DFT results

- MnB2 (manganese boride) (P6/mmm): PBE (remark: not the ground state) magnetization M 0.61 μB/atom; vs measured: saturation moment per atom = 0.0833 μB (AlB2 type, bulk magnetic measurements)
- MgMnGe (magnesium manganese germanide) (P4/nmm), (100) surface plane, thickness t = 9.7 Å: r²SCAN magnetization M 1.15 μB/atom
- intermetallic CoPd, (001) surface slab, approximately 9 Å thick, {311} in cubic notation, with platinum replacing the outermost palladium: PBEsol magnetization M 1.16 μB/atom
- Eu3Zn6As5P (P31m): PBEsol magnetization M 1.39 μB/atom
- intermetallic MoFe (Cmme), (010) surface plane, thickness t = 8.3 Å: PBE magnetization M 1.16 μB/atom
- intermetallic Ti3In, (0001) surface slab, ca. 7 Å thick, outermost indium exchanged for gallium: PBE magnetization M 0.54 μB/atom
- L12 Co3Pt, (111) surface plane, thickness t = 8.3 Å: PBEsol magnetization M 1.43 μB/atom
- Fe2CoNi3 (C2): PBE magnetization M 1.46 μB/atom
- YMn2GeC (Cmcm): PBEsol magnetization M 0.52 μB/atom
- FeCo3 (Pm-3m), (111) surface, 6.0 Å film: PBEsol magnetization M 1.86 μB/atom
- CrNbSe4 (chromium niobium selenide) (Pmn21): WC magnetization M 0.41 μB/atom
- MnCo2Si (manganese cobalt silicide), (110) surface slab, approximately 8 Å thick: PBEsol magnetization M 1.09 μB/atom
- L12 PtNi3: PBEsol magnetization M 0.59 μB/atom; vs measured: saturation moment per atom = 0.415 μB (Cu3Au type, 0 K, ordered state)
- FeB-type MnB (Pnma): rev-vdW-DF2 magnetization M 0.87 μB/atom; vs measured: saturation moment per atom = 0.96 μB (0 K)
- Fe2PtNi9 (Cmmm): SCAN magnetization M 1.08 μB/atom
- VNbO4 (vanadium niobium oxide) (Cmmm): PBEsol magnetization M 0.31 μB/atom
- CoNiSi2 (cobalt nickel silicide) (Pmm2), (110) surface plane, thickness t = 4.4 Å: LDA magnetization M 0.00 μB/atom
- CrTaC2 (chromium tantalum carbide) (R-3m), (10-10) surface plane, thickness t = 3.6 Å: PBEsol magnetization M 0.29 μB/atom
- FeCoSi2 (iron cobalt silicide) (P21): LDA magnetization M 0.25 μB/atom
- intermetallic MnFeCoNi (Pmm2): r²SCAN+rVV10 magnetization M 2.08 μB/atom; vs measured: MnFeCoNi (fcc, Fm-3m): saturation moment per atom = 0.19 μB (as-cast, not at 0 K)
- CrNbO4 (chromium niobium oxide) (I-4m2), (100) surface plane, thickness t = 3.9 Å: AM05 magnetization M 0.50 μB/atom
- CdI2-type FeI2, 2D sheet, 4-layer slab: r²SCAN+rVV10 magnetization M 1.33 μB/atom
- Mn3Pd3SiGe2 (P-62m): PBE magnetization M 1.04 μB/atom
- CrFeSeTe (P3m1), (11-20) surface plane, thickness t = 3.9 Å: PBEsol magnetization M 1.04 μB/atom
- alpha-TiBr3: optB88-vdW magnetization M 0.25 μB/atom
- B2 VFe, (110) surface plane, thickness t = 6.0 Å: r²SCAN (remark: doubtful) magnetization M 0.16 μB/atom
- MnSnCl6 (R3): PBE magnetization M 0.62 μB/atom
- MnFe5 (P2/m), (100) surface, 9.6 Å film: r²SCAN magnetization M 2.40 μB/atom
- Ti5NiBPb2 (Amm2): MS2 magnetization M 0.31 μB/atom
- Ru, (10-10) surface slab, ca. 12 Å thick, outermost ruthenium exchanged for iron: PW91 magnetization M 0.47 μB/atom
- Bh-ordered CoPt, (11-20) surface plane, thickness t = 6.7 Å: PBE magnetization M 1.16 μB/atom
- intermetallic EuGa4 (I4/mmm): PBE magnetization M 1.37 μB/atom; vs measured: saturation moment per atom = 1.38 μB (single crystal, in a saturating field, saturation magnetization)